First-principles data

Compound	Symmetry	Case	Theory	Remark	Result	measured
MgSiO3	C2/m	-	rigid-ion Morse (force field)	without LO-TO splitting	highest-frequency Γ mode without LO–TO splitting 983 cm⁻¹	MgSiO3 (R-3): highest zone-centre phonon = 802 cm⁻¹ (powder, 293 K, Raman spectroscopy)
SnZrS4	P2/m	uniaxially strained by -2% along [001]	DFT (LDA)	-	lowest zone-centre optic mode frequency (negative when imaginary) 44.86 cm⁻¹	-
TaN	P-62m	-1.6% uniaxial strain along [0001]	MACE-MPA-0 (machine-learned potential)	-	E_strained − E_unstrained 3.316 meV/atom; uniaxial normal stress (compression negative) -5.971 GPa	-
Ge7Si3	R3m	-	SevenNet-l3i5 (machine-learned potential)	-	C44 31.30 GPa	-
MoTiSe3Te	-	two-dimensional (2D) nanosheet	DFT-PBEsol	-	average nearest-neighbor distance 2.553 angstrom; vertical distance between the top and bottom atoms 3.522 angstrom; cell length a 3.371 angstrom; b lattice parameter 5.903 angstrom; average Ti-site bond length (6 nearest neighbors) 2.577 angstrom	-
Nb2TaZrN4	Pmm2	(001) biaxial strain, ε = +2.4%	DFT-PBE	-	average DOS within approximately ±0.2 eV of the Fermi level 0.371 states/eV per atom	-
V2S5	P2/m	P = 1.5 GPa	DFT (r2SCAN)	-	average DOS within approximately ±0.2 eV of the Fermi level 0.406 states/eV per atom; near-EF spin polarization 35.42 %; maximum site-projected spin moment 1.052 μB	-
tetragonal CrB	-	uniaxially strained by -0.5% along [100]	rev-vdW-DF2	-	average DOS within approximately ±0.2 eV of the Fermi level 0.519 states/eV per atom	-
TiHfSr2O6	I4/m	-	DFT (LDA)	-	cell length a 5.547 angstrom; cell length c 7.986 angstrom; mass density 6.725 g/cc; average nearest-neighbor distance 2.078 angstrom	-
SnHfS4	I212121	-	DFT (r2SCAN)	-	average volume per atom 24.5 Å³/atom	-
Pb4Zn4CoSc2	Pmm2	-	SevenNet-l3i5 (machine-learned potential)	without LO-TO splitting	highest-frequency Γ mode without LO–TO splitting 220 cm⁻¹	-
InAuSn2	Fm-3m	-	rSCAN	doubtful	average DOS within approximately ±0.2 eV of the Fermi level 0.403 states/eV per atom; ⟨vF⟩ 8.106 10⁵ m/s	-